compound & symmetry & system & method & remark & result & experiment \\
\hline
AgTaO$_3$ & C2/m, No. 12 & - & r²SCAN & - & average volume per atom 13.3 Å³ per atom & AgTaO3 (R3c): volume = 12.10 Å³/atom (diffraction) \\
Ta$_4$CrFe$_3$ & I4/mmm, No. 139 & I4/mmm chemical order, 50% hetero-pairs & r²SCAN & - & DOS near E$_F$ (about ±0.4 eV) 0.581 states/eV per atom; DOS spin polarization near E$_F$ 37.35 %; max. atomic spin moment m$_s$ 1.626 μ_B & - \\
LiAgIn$_2$Se$_4$ & I$\bar{4}$, No. 82 & +2% (100) biaxial strain, out-of-plane dimension fixed & PET-MAD-S 1.6 (machine-learned potential) & - & strain energy per atom 5.522 meV atom⁻¹; mean in-plane normal stress in the tension-positive convention 1.564 GPa & - \\
Mg$_3$AlN$_3$ & P6$_3$/mmc, No. 194 & - & GGA-PBEsol & - & elastic modulus C$_{44}$ 3.59 GPa; Poisson's ratio ν$_H$ in the Hill approximation 0.423 & - \\
PdAu6Sn & I4/mmm & - & HISS+SOC & - & computed bandgap energy 0.00 eV & - \\
Nb$_2$Se$_3$ & P2$_1$/m, No. 11 & - & r²SCAN & - & DOS near E$_F$ (about ±0.2 eV) 0.460 states/eV per atom & - \\
Cs$_2$NaIrCl$_6$ & Fm$\bar{3}$m, No. 225 & - & AM05 & - & computed bandgap energy 1.43 eV & - \\
3R-MoSe$_2$ & R3m, No. 160 & uniaxially strained by +1% along [0001] & HLE17 & - & hole effective mass (harmonic mean over directions) 1.171 m_e & MoSe2 (phase not stated): hole mass = 0.75 m_e (monolayer, spin-resolved, heavier of two spin-split valence bands) \\
Cs$_2$AuCuTe$_2$ & C2/m, No. 12 & - & PET-OMat-S+D3(BJ) (machine-learned potential) & - & average volume per atom 41.6 Å³ per atom & - \\
ordered InTe$_{0.5}$Se$_{0.5}$ & P3m1, No. 156 & P3m1 chemical order, 17% hetero-pairs & r²SCAN+D3(BJ) & - & m$_e$* 0.10 m_e & - \\
TiCo$_2$Al & P4/mmm, No. 123 & - & GGA-PBEsol & - & average volume per atom 12.0 Å³ per atom & - \\
FePd$_8$Cu$_2$ & C2/m, No. 12 & (001) in-plane biaxial strain of +2% & r²SCAN & - & DOS near E$_F$ (about ±0.4 eV) 0.815 states/eV per atom; DOS spin polarization near E$_F$ -30.11 %; max. atomic spin moment m$_s$ 3.640 μ_B; strain energy per atom 8.620 meV atom⁻¹; mean in-plane normal stress in the tension-positive convention 4.749 GPa & - \\
SrNb$_2$O$_6$ & P$\bar{3}$1m, No. 162 & -2.4% (0001) biaxial strain, out-of-plane dimension fixed & DD-r²SCANH & - & computed minimum direct band gap 6.378 eV & unstrained SrNb2O6 (P21/c): band gap = 4.18 eV (powder, UV-vis diffuse reflectance absorption edge) \\
IrCu4Ag & P3m1 & +2% uniaxial strain along [11-20] & HSE06 & - & computed bandgap energy 0.00 eV & - \\
TiNb$_5$NiPt & Pmm2, No. 25 & - & r²SCAN & - & longest Pt–neighbour distance in the first coordination sphere 2.881 angstrom & - \\
MnB$_2$ & P6/mmm, No. 191 & - & GGA-PBEsol & - & ΔH$_f$ -0.35 eV atom⁻¹ & formation enthalpy = -94.1 kJ/mol (hexagonal, 298.15 K) \\
MgIr$_2$O$_6$ & P$\bar{4}$2$_1$m, No. 113 & - & r²SCAN & - & average volume per atom 10.7 Å³ per atom & - \\
Ni$_2$Co$_7$ & Immm, No. 71 & (100) in-plane biaxial strain of -1% & r²SCAN & - & average volume per atom 10.6 Å³ per atom & - \\
Fr$_2$AsOF$_5$ & I4mm, No. 107 & - & HSE06 & - & lattice parameter a 6.450 angstrom; lattice constant c 9.810 angstrom; calculated density 5.142 g/cm^3; mean nearest-neighbour (NN) spacing 2.100 angstrom; distance from oxygen to the closest atom in its first coordination shell 1.655 angstrom; longest O–neighbour distance in the first coordination sphere 1.655 angstrom & - \\
TiPd$_2$Ag$_4$ & C2/m, No. 12 & uniaxially strained by -0.5% along [010] & GGA-PBEsol & - & average volume per atom 15.8 Å³ per atom & - \\
CrTi$_3$C$_2$N$_2$ & P$\bar{6}$m2, No. 187 & - & GGA-PBEsol & - & DOS near E$_F$ (about ±0.2 eV) 0.607 states/eV per atom; DOS spin polarization near E$_F$ 20.98 %; max. atomic spin moment m$_s$ 0.327 μ_B & - \\
ilmenite-type MgGeO$_3$ & R$\bar{3}$, No. 148 & - & r²SCAN & - & average volume per atom 9.7 Å³ per atom & volume = 9.67 Å³/atom (diffraction) \\
α-Al$_4$SiC$_4$ & - & (0001) in-plane biaxial strain of -2% & r²SCAN-L & - & average volume per atom 10.8 Å³ per atom & unstrained Al4SiC4 (P63mc): volume = 11.20 Å³/atom (298 K, diffraction) \\
TiMnIrCu & P42/mmc & - & GGA-PBEsol & without LO-TO splitting & ω$_{max}$(Γ) 287 cm^-1 & - \\